{"compound": "In5GaSe6", "system": "sheet", "method": "PBEsol", "remark": "doubtful", "ionization energy [eV]": 6.01}
{"compound": "orthorhombic MnCo2B", "space_group": "Pnma", "method": "PBEsol", "density of states within about 0.4 eV of the Fermi level [states/eV per atom]": 0.911, "spin polarisation near the Fermi level [%]": -9.34, "largest spin moment on one atom [μB]": 2.644}
{"compound": "cubic SiSn", "space_group": "F-43m", "method": "PBEsol", "mean electron effective mass [m_e]": 0.13}
{"compound": "monoclinic ScInAl4N6", "space_group": "Cm", "system": "under biaxial strain of +3% in the (001) plane, other dimensions fixed", "method": "PBE", "energy relative to the unstrained cell [meV/atom]": 26.55, "mean in-plane stress, positive in tension [GPa]": 11.27}
{"compound": "C7Si", "space_group": "P3m1", "method": "PBE", "theoretical band gap [eV]": 1.05}
{"compound": "monoclinic HfSnGeSiS8", "space_group": "P2", "method": "PBEsol", "volume [Å³/atom]": 19.5}
{"compound": "cubic PbSrZrSnO6", "space_group": "F-43m", "method": "r2SCAN+rVV10", "remark": "doubtful", "mean electron effective mass [m_e]": 0.39}
{"compound": "hexagonal Y2F3Cl3", "space_group": "P-6m2", "method": "BLYP", "mean electron effective mass [m_e]": 1.00}
{"compound": "rhombohedral FeBr3", "space_group": "R-3", "system": "+2.4% equibiaxial strain in (0001)", "method": "LDA", "largest spin moment on one atom [μB]": 3.691, "energy relative to the unstrained cell [meV/atom]": 5.257, "mean in-plane stress, positive in tension [GPa]": 1.349, "experimental value": "unstrained FeBr3 (R-3): ordered moment = 4.9 μB (single crystal, for Fe, 4.8 K, single-crystal neutron diffraction)"}
{"compound": "orthorhombic KBiHf2O6", "space_group": "Pmm2", "method": "RPBE", "volume [Å³/atom]": 14.8}
{"compound": "TaNb2N3", "space_group": "Amm2", "method": "PBEsol", "density of states within about 0.2 eV of the Fermi level [states/eV per atom]": 0.088}
{"compound": "Mg3Cd5", "space_group": "P3m1", "system": "+3% uniaxial strain along [1-100], other dimensions held", "method": "PBEsol", "mean distance to the nearest neighbour [Å]": 3.045, "shortest distance from Cd to its first shell of neighbours [Å]": 3.038, "longest distance from Cd to its first shell of neighbours [Å]": 3.215}
{"compound": "hexagonal NaSb3O9", "space_group": "P6/mmm", "method": "PET-OMAD-S (machine-learned potential)", "bulk modulus [GPa]": 136}
{"compound": "orthorhombic W3MoSe6Te2", "space_group": "Pmm2", "system": "+2% strain along [001], no Poisson relaxation", "method": "PBE+D3(BJ)", "remark": "doubtful: the k-points may have missed a band edge, or a crossing of bands", "mean electron effective mass [m_e]": 0.65}
{"compound": "rhombohedral InAlZnO4", "space_group": "R3m", "method": "RPBE", "theoretical band gap [eV]": 2.13}
{"compound": "tetragonal NbPtAl2", "space_group": "I-4m2", "system": "using the NbNiAl2 cell parameters", "method": "LDA (VWN)", "density of states within about 0.2 eV of the Fermi level [states/eV per atom]": 0.810, "mean Fermi velocity [10⁵ m/s]": 3.009}
{"compound": "chalcopyrite CuGaSe2", "method": "r²SCAN", "volume [Å³/atom]": 21.8, "experimental value": "volume = 21.76 Å³/atom (293 K, diffraction)"}
{"compound": "orthorhombic Ba2InSbTe5", "space_group": "Cmc2_1", "method": "HSE06@PBE", "theoretical band gap [eV]": 1.05}
{"compound": "monoclinic Ti2SiGe", "space_group": "C2/m", "method": "RPBE", "density of states within about 0.2 eV of the Fermi level [states/eV per atom]": 0.519}
{"compound": "SbGaSe2Te", "system": "sheet, -0.5% biaxial strain in its plane", "method": "PBEsol", "remark": "doubtful", "ionization energy [eV]": 4.37}
{"compound": "monoclinic SnMgSiGeN4", "space_group": "Cm", "system": "+1% equibiaxial strain in (001)", "method": "mBJ", "mean electron effective mass [m_e]": 0.73}
{"compound": "trigonal Hg2SSe", "space_group": "P3m1", "system": "-1.2% equibiaxial strain in (0001)", "method": "PBE", "strain normal to the (0001) plane [%]": 0.987}
{"compound": "tetragonal Ba2TiZrO6", "space_group": "P4/mmm", "system": "uniaxially strained by +1% along [100]", "method": "r²SCAN", "volume [Å³/atom]": 13.9}
{"compound": "cubic FeCo", "space_group": "Pm-3m", "system": "using the TiCo cell parameters", "method": "PET-OMat-S (machine-learned potential)", "bulk modulus [GPa]": 138, "experimental value": "unstrained FeCo (Pm-3m): bulk modulus = 188 GPa (300 K)"}
{"compound": "orthorhombic AuO2", "space_group": "Cmcm", "method": "PBE+D3(BJ)", "remark": "doubtful", "mean distance to the nearest neighbour [Å]": 1.985, "lattice constant a [Å]": 3.042, "lattice constant b [Å]": 10.73, "lattice constant c [Å]": 5.118}
{"compound": "monoclinic Ge4SSe3", "space_group": "Pm", "method": "GW (G0W0@PBE)", "theoretical band gap [eV]": 1.04, "experimental value": "GeS0.25Se0.75 (alloy, Pnma): band gap = 1.27 eV (nanostructure, diffuse reflectance)"}
{"compound": "westerveldite (FeAs)", "system": "-1.5% equibiaxial strain in (100)", "method": "LAK", "remark": "doubtful", "density of states within about 0.2 eV of the Fermi level [states/eV per atom]": 0.063}
{"compound": "rhombohedral Zn2AsBr", "space_group": "R3m", "method": "r²SCAN", "lowest optical phonon at the zone centre (negative if imaginary) [cm⁻¹]": 42.75}
{"compound": "rhombohedral LiKTa2O6", "space_group": "R3", "method": "PBE", "hole mass (harmonic mean over directions) [m_e]": 1.681}
{"compound": "AgCuAu2", "space_group": "P4/mmm", "method": "PBE", "lowest optical phonon at the zone centre (negative if imaginary) [cm⁻¹]": 64.05}
{"compound": "trigonal Ge2InGaTe5", "space_group": "P3m1", "method": "PBE", "remark": "doubtful: it includes the strain energy of another functional's geometry", "formation energy [eV/atom]": -0.14}
{"compound": "monoclinic Al4PAsSb2", "space_group": "Cm", "system": "+2% equibiaxial strain in (100)", "method": "PBEsol", "remark": "without LO-TO splitting", "highest zone-center phonon frequency [cm-1]": 401}